Calculated properties

When InGaAlP3 (Cm) is calculated with PET-OMat-S (machine-learned potential), the volume is 23 Å³/atom.
When Al3P3N8 (P-6) is calculated with DFT (PBE), the volume is 11 Å³/atom.
When Cd2SSe (C2/m) (+1.5% biaxial strain in the (100) plane) is calculated with DFT (PBE), the volume is 23 Å³/atom.
When Fe2Co3Pt3 (P-4m2) (-0.8% biaxial strain in the (001) plane) is calculated with CHGNet 0.3.0 (machine-learned potential), the volume is 13 Å³/atom.
We ran DFT (PBEsol) on ordered Ge0.5625Si0.4375 (Pm) (-1.2% biaxial strain in the (100) plane) and found that its volume is 21 Å³/atom.
When Co3NiSi4 (R3) (+1.2% uniaxial strain along [0001]) is calculated with PET-MAD-S 1.6 (machine-learned potential), the volume is 11 Å³/atom.
We ran GFN1-xTB (tight binding) on ordered Si0.5Sn0.5 (R3m) and found that its volume is 27 Å³/atom.
When Cs2AuAsBr6 (Fm-3m) is calculated with PET-MAD-S 1.6 (machine-learned potential), the volume is 33 Å³/atom.
We ran DFT (PBEsol) on Mg3Al2N4 (C2/c) (+2.4% uniaxial strain along [100]) and found that its volume is 11 Å³/atom.
When CsRb3Se6 (Cm) (-4.5% biaxial strain in the (001) plane) is calculated with MACE-MPA-0 (machine-learned potential) (remark: doubtful: it relaxed to a cell whose proportions differ from the given one's by over 8%), the volume is 36 Å³/atom.
We ran PET-OMat-S (machine-learned potential) on Cu4O2SeS (P2) (-0.75% biaxial strain in the (001) plane) and found that its volume is 15 Å³/atom.
We ran r2SCAN meta-GGA on WGeO4 (R-3m) and found that its volume is 28 Å³/atom.
We ran PET-MAD-S 1.6 (machine-learned potential) on LaIr3Si2 (P6/mmm) and found that its volume is 17 Å³/atom.
When Nb2IrCo (P4/mmm) is calculated with DFT (PBE), the volume is 15 Å³/atom.
We ran MACE-MPA-0 (machine-learned potential) on LaYAl2O6 (I-42m) and found that its volume is 11 Å³/atom.
We ran DFT (PBE) on WSiO4 (F-43m) (at 1.5 GPa) and found that its volume is 22 Å³/atom.
We ran DFT (PBEsol) on TiFeO4 (C222) (+0.75% uniaxial strain along [110]) and found that its volume is 11 Å³/atom.
We ran DFT (PBEsol) on Hf2Zr2C3N (R3m) (+3% uniaxial strain along [0001]) and found that its volume is 13 Å³/atom.
When K2HF (P4/mmm) (+3% biaxial strain in the (110) plane) is calculated with PET-MAD-S 1.6 (machine-learned potential), the volume is 21 Å³/atom.
When NbRu3O8 (Cmmm) (-4.5% uniaxial strain along [100]) is calculated with revPBE, the volume is 11 Å³/atom.
We ran DFT (PBEsol) on Mg2ScTa (Pmm2) (+2.4% biaxial strain in the (001) plane) and found that its volume is 21 Å³/atom.
When Na3PaF8 (I4/mmm) (-1.2% uniaxial strain along [001]) is calculated with SevenNet-l3i5 (machine-learned potential), the volume is 14 Å³/atom. When unstrained Na3PaF8 (I4/mmm) is measured, the volume is 13.79 Å³/atom (diffraction).
When hexagonal FeGe (P6/mmm) is calculated with DFT (PBE), the volume is 14 Å³/atom. As measured, FeGe (P213) has a volume of 12.89 Å³/atom (diffraction).
When Nb2CN (Imm2) (+1% biaxial strain in the (001) plane) is calculated with SevenNet-0 (machine-learned potential), the volume is 12 Å³/atom.